Calculated properties

According to GGA-PBEsol, NiTi [P21/m] has a D(E) averaged from about 0.2 eV below to about 0.2 eV above EF of 0.712 states/eV per atom and a mean Fermi velocity ⟨vF⟩ of 1.994 10⁵ m/s. At the PET-OMat-S (machine-learned potential) level, TaTiSi₂ [Pmc2₁, orthorhombic] (remark: without LO-TO splitting) shows an ω_max(Γ) of 447 cm⁻¹. According to GGA-PBEsol, MgZrRuIn [P4mm, tetragonal] (ε_[110] = +1.5%, uniaxial) has an a-axis lattice constant of 3.296 angstrom, a c-axis lattice parameter of 6.932 angstrom, a crystal density of 7.311 g/cm3, a mean NN distance of 2.795 angstrom, a smallest first-neighbour distance of ruthenium of 2.698 angstrom and a distance from ruthenium to the furthest atom in its first coordination sphere of 2.823 angstrom. At the HSE06@PBE level, wurtzite BeTe (ε_[112̄0] = +1.5%, uniaxial) shows a calculated band gap Eg of 2.63 eV. As measured, unstrained BeTe (zincblende, F-43m) has a band gap of 2.7 eV. At the WC level, RbNiCl3 [P63/mmc] shows a net magnetization of 0.40 Bohr magnetons per atom. At the GGA-PBE level, MgZn₃GeO₆ [R3m, rhombohedral] shows an atomic volume of 11.6 Å3/atom. At the HSEsol level, In₄Ga₂P₃As₃ [Cm, monoclinic] shows a calculated band gap Eg of 0.93 eV. At the GGA-PBEsol level, ZrWSe₂Te₂ [P2/m, monoclinic] shows a mean distance between the tungsten site and the 6 closest atoms of 2.627 angstrom. At the MACE-MPA-0 (machine-learned potential) level, In₃P₂As [P3m1, trigonal] shows a c44 of 22.01 GPa, a ν (Hill average) of 0.322, an empirically predicted hardness HV of 3.850 GPa, a speed of sound (longitudinal, polycrystalline) of 4.486 km/s, a transverse sound velocity vt of the polycrystalline aggregate of 2.300 km/s and an elastic Debye temperature θD of 253.7 K. According to revTPSS, a 2D slab of VCl₃ (remark: not the ground state) has an electron work function of 6.07 eV. At the GGA-PBEsol level, Au₂CuIn₃Sn₆ [P3m1, trigonal] (+1.6% isotropic strain within the (0001) plane) (remark: doubtful) shows a strain energy of 2.945 meV/atom. At the EAM (force field) level, NiCu [R-3m] shows an atomic volume of 11.4 Å3/atom. According to PBE+D3(BJ), ordered In₀.₁₂₅Ga₀.₈₇₅Te [P3m1, trigonal] (remark: doubtful: the gap is so narrow that the bands may be inverted) has a harmonic mean of the directional hole effective masses of 0.110 mₑ. At the GGA-PBEsol level, a 2D slab of GeSb₂SeTe₃ (remark: doubtful) shows an EA of 4.81 eV. According to DFT-LDA, LiC [Immm, orthorhombic] has a harmonic mean of the directional hole effective masses of 1.794 mₑ. At the GGA-PBE level, PdNiGeSi [Pmn21] (-0.5% biaxial strain in the (100) plane) shows an atomic volume of 14.4 Å3/atom.